Formula, Symmetry, Case, Functional, Result, measured
Sn2GeSiO6, R3, -, HSE06@PBE, calculated smallest direct gap 3.898 eV, -
Mg2 S1 Se2 Zn1, "I-4m2, #119", -, MACE-MPA-0 (machine-learned potential), lowest optical phonon at the zone centre (negative if imaginary) 67.18 cm⁻¹, -
FeAsS, P21/c, -2% biaxial strain in the (100) plane, DFT-PBEsol, lattice constant a 5.693 Å; lattice constant b 5.493 Å; lattice constant c 5.582 Å; density 6.666 g/cm³; mean distance to the nearest neighbour 2.200 Å; shortest distance from As to its first shell of neighbours 2.315 Å, "FeAsS (P21/c): a = 5.761, b = 5.684, c = 5.767 Å (single crystal, 298 K, single-crystal X-ray diffraction, on the paper's own axes); unstrained FeAsS (arsenopyrite, P21/c): density = 6.162 g/cm³ (X-ray density)"
CoAl3 intermetallic, "R-3m, #166", -, DFT-PBE, "Drude plasma energy (along c) 5.636 eV; resistivity times mean free path, ρλ (mean over directions) 9.555 10⁻¹⁶ Ω m²; resistivity times mean free path, ρλ (in the basal plane) 9.184 10⁻¹⁶ Ω m²; resistivity times mean free path, ρλ (along c) 10.39 10⁻¹⁶ Ω m²", -